Calculated properties

1. Nb4C3O2 (C2/m): anisotropic Eliashberg theory in r2SCAN superconducting transition temperature from anisotropic Eliashberg theory with the r2SCAN functional 4.5 K
2. ordered FeSe1.5S0.5 (No. 31): HSE calculated Eg^dir 2.09 eV
3. InSiSe3 (P-31m): MPB, on r2SCAN+rVV10 with the gap of HSE06 (remark: the shortest wavelength that was tried) lower wavelength bound of a waveguide's anomalous-dispersion regime 842 nm
4. CrFe3Si4 (No. 229): r2SCAN+DMFT at 600 K with a fixed double counting (remark: with mostly assumed scattering) paramagnetic-state power factor at 600 K from dynamical mean-field theory 0.0 μW/(cm K²), electronic thermal conductivity κe in the paramagnetic state at 600 K from DMFT 41.5 W m-1 K-1
5. Nd4Zn12PbSnGe4 (Pmm2): r²SCAN bulk modulus B0 79 GPa
6. ordered Ta0.5Nb1.5O3 (No. 148): HSE volume 14 A^3/atom
7. MnF2 (No. 205): r²SCAN bulk modulus B0 106 GPa [expt.: MnF2 (rutile, P42/mnm): bulk modulus = 88.47 GPa (300 K, isothermal, Hill average of single-crystal constants, pulse ultrasonic)]
8. CdIn5O8 (No. 216): r2SCAN+rVV10 heat of formation -1.7 eV/atom
9. GaSiAsSe (R3m): r2SCAN+rVV10 volume 24 A^3/atom
10. SrBi4Nb2O11Te (No. 26), (100) surface: r²SCAN IP 5.6 eV
11. Zn2WO4 (No. 15), (010) surface: r2SCAN+U surface energy 0.3 J m⁻²
12. NaBe2Bi2 (No. 139): r²SCAN heat of formation 0.0 eV/atom
13. ordered CaSe0.5S0.5 (No. 166): r²SCAN volume 25 A^3/atom
14. RuAsSe (P21/c): r2SCAN+rVV10 volume 18 A^3/atom
15. FeAl2Si (No. 136): r²SCAN heat of formation -0.2 eV/atom
16. SiTeSe (I212121): r2SCAN+rVV10 theoretical density 4.41 g/cm^3, decomposition energy ΔEd (compound minus competing phases) 18 meV atom⁻¹, cohesive energy 3.62 eV/atom
17. CsCuSe4 (No. 19): r2SCAN+rVV10 theoretical density 4.70 g/cm^3, decomposition energy ΔEd (compound minus competing phases) 34 meV atom⁻¹, cohesive energy 3.10 eV/atom
18. CrPd (Cmcm), (110) surface: r²SCAN workfunction 4.4 eV
19. RhIrSb2S2 (No. 4): r2SCAN with the gap of HSE06, with independent particles k (film, λ = 365 nm) 2.24, refractive index n of the film at 365 nm 3.93
20. SnI2 (No. 227), spin polarization neglected: r2SCAN+rVV10 volume 41 A^3/atom
21. NaAsP2S6 (No. 4): r²SCAN volume 24 A^3/atom
22. BeW6O12 (No. 146): HSE calculated VBM–CBM gap 2.8 eV
23. Mg3P8 (C2): r²SCAN calculated Eg^dir 1.33 eV
24. CuRhSe4 (No. 14): r²SCAN volume 19 A^3/atom
25. HfSnO3 (No. 160): r2SCAN+rVV10 theoretical density 8.07 g/cm^3, decomposition energy ΔEd (compound minus competing phases) 149 meV atom⁻¹, cohesive energy 6.50 eV/atom
26. Tb2OBr3 (No. 12), (001) surface: r2SCAN+rVV10 surface energy 0.2 J m⁻²
27. RuOs3Al12 (P-6m2): HSE volume 15 A^3/atom
28. ZnIn3N4 (No. 215): r²SCAN heat of formation 0.1 eV/atom
29. SrBr2 (P4/n): r2SCAN, without spin-orbit coupling, over all directions CBM effective mass 0.33 mₑ
30. ordered ScGa0.5Al2.5 (No. 123): r²SCAN shear modulus 77 GPa, elastic modulus 180 GPa
31. Li4SiSb3 (No. 229), (110) surface: r²SCAN surface energy 0.1 J m⁻²
32. HfO2 (No. 31): HSE calculated Eg^dir 5.81 eV, theoretical density 10.46 g/cm^3, decomposition energy ΔEd (compound minus competing phases) 45 meV atom⁻¹ [expt.: HfO2 (monoclinic, P21/c): smallest direct gap = 5.61 eV (powder, 300 K, diffuse reflectance); HfO2 (tetragonal, P42/nmc): density = 10.01 g/cm³ (high-temperature phase)]